{"formula": "NiAs-type TiSb", "xc": "r2SCAN meta-GGA", "volume [Å³ per atom]": 22.1, "experiment": "volume 22.91 Å³/atom (diffraction)"}
{"formula": "V₅B₆", "sg": "Cmmm", "xc": "r2SCAN meta-GGA", "volume [Å³ per atom]": 8.6}
{"formula": "NiSO₄", "sg": "Cmcm", "xc": "r2SCAN+U", "volume [Å³ per atom]": 10.7, "experiment": "volume 10.68 Å³/atom (diffraction)"}
{"formula": "SrEr₂S₄", "sg": "Pnma", "xc": "HSE06 hybrid DFT", "volume [Å³ per atom]": 24.0}
{"formula": "Ge(SeO₃)₂", "sg": "P2₁/c", "xc": "r2SCAN meta-GGA", "volume [Å³ per atom]": 14.2}
{"formula": "Hf₂ZrN₄", "sg": "Cmcm", "xc": "HSE06 hybrid DFT", "volume [Å³ per atom]": 11.9}
{"formula": "LiAuS", "sg": "Fddd", "xc": "r2SCAN meta-GGA", "volume [Å³ per atom]": 19.1, "experiment": "volume 18.69 Å³/atom (153 K, diffraction)"}
{"formula": "BaBe₂P₂", "sg": "I4/mmm", "xc": "LAK", "volume [Å³ per atom]": 18.4}
{"formula": "Pt₂HfSi", "sg": "Cmcm", "xc": "r2SCAN meta-GGA", "volume [Å³ per atom]": 15.8}
{"formula": "Zr9O2N4", "sg": "P-3c1", "xc": "r2SCAN meta-GGA", "volume [Å³ per atom]": 14.4}
{"formula": "Ho₂O₂Se", "sg": "I4/mmm", "xc": "r2SCAN meta-GGA", "volume [Å³ per atom]": 17.2, "experiment": "Ho2O2Se (P-3m1): volume 16.98 Å³/atom (diffraction)"}
{"formula": "Li₃Ni₅O₁₀", "sg": "P1", "xc": "r2SCAN+U", "volume [Å³ per atom]": 9.2}
{"formula": "orthorhombic CaZrO3", "sg": "Pnma", "xc": "HSE06 hybrid DFT", "volume [Å³ per atom]": 12.8, "experiment": "volume 12.87 Å³/atom (diffraction)"}
{"formula": "CaPd₂Si₂", "sg": "I4/mmm", "xc": "r2SCAN meta-GGA", "volume [Å³ per atom]": 17.4}
{"formula": "HfWN₂", "sg": "P4/mmm", "case": "spin-paired calculation", "xc": "r2SCAN meta-GGA", "volume [Å³ per atom]": 10.8}
{"formula": "BaLaF₅", "sg": "P2₁/m", "xc": "r2SCAN+rVV10", "volume [Å³ per atom]": 15.6}
{"formula": "Ti2VO5", "sg": "Cmcm", "xc": "r2SCAN+U", "volume [Å³ per atom]": 11.6}
{"formula": "Na₃Cu(CO₃)(PO₄)", "sg": "P2₁/m", "xc": "r2SCAN+U", "volume [Å³ per atom]": 11.4, "experiment": "volume 11.52 Å³/atom (300 K, diffraction)"}
{"formula": "Cu₃AsS₄", "sg": "Pmn2₁", "xc": "HSE06 hybrid DFT", "volume [Å³ per atom]": 18.5, "experiment": "volume 18.37 Å³/atom (diffraction)"}
{"formula": "Cu₂Hg₃P₁₀", "sg": "R3m", "xc": "r2SCAN meta-GGA", "volume [Å³ per atom]": 19.4}
{"formula": "Mn₂GaSi", "sg": "I4mm", "xc": "r2SCAN meta-GGA", "volume [Å³ per atom]": 13.4}
{"formula": "Ba₄Sc₃O₁₀", "sg": "I4/mmm", "xc": "r2SCAN meta-GGA", "volume [Å³ per atom]": 15.4}
{"formula": "LiCaCrF₆", "sg": "P3̄1c", "xc": "HSE06 hybrid DFT", "volume [Å³ per atom]": 12.4}
{"formula": "B2 FeCo", "sg": "Pm3̄m", "xc": "r2SCAN meta-GGA", "volume [Å³ per atom]": 11.4, "experiment": "volume 11.66 Å³/atom (diffraction)"}